First-principles data

With PBEsol, we obtain for the (011) N1 Ti1 Zr2 surface (space group Immm) a surface energy of 2.21 J/m^2.

Calculations on Ge1 O5 Sc2 (space group C2/c) with HSE06 yield a calculated band-gap energy of 6.12 eV.

Calculations on corundum-type Mg4Ta2O9 (space group P-3c1) (ion: Mn2+) with a hybrid's calculation of manganese's light (HSE06 ΔSCF on r²SCAN+U's structure, scaled to measurement) yield a Mn²⁺ emission energy of 1.645 eV.

With the study of doping limits (r²SCAN, against HSE06's band edges), we obtain for Ca1 Ga2 O4 (space group Pna2_1) an n-type doping limit below the conduction band minimum of -0.12 eV and a lowest Fermi level attainable by p-type doping, referenced to the VBM of 1.50 eV.

With r2SCAN, we obtain for the (11-20) D019 Fe3Ga surface a surface energy of 2.03 J/m^2.

Calculations on a neutral Al vacancy in CuHg2AlTe4 (space group I-4) (Al-rich) with r²SCAN+rVV10 yield a formation energy E_f of 2.28 eV.

Calculations on zinc-blende BP (space group F-43m) with r2SCAN yield a bulk modulus K of 169 GPa. As measured, BP (F-43m) has a bulk modulus of 174 GPa (diamond-like).

With r2SCAN, we obtain for B2 Ni3 Zn1 (space group C2/m) a V/N of 9.2 Å³ per atom. Experimentally, it has a volume of 9.49 Å³/atom (293 K, diffraction).